[PBE+U] orthorhombic CaVO3 in Pnma: cell length a = 5.467 Å, lattice constant b = 7.742 Å, c lattice constant = 5.315 Å; vs experiment: b = 7.543 Å (orthorhombic GdFeO3-type perovskite, four-axes X-ray diffraction, on the paper's own axes)
[HSE06@PBE] SiGeC14 in Imm2, +1.5% biaxial strain in the (100) plane: calculated lowest direct band-gap energy E_dir = 2.190 eV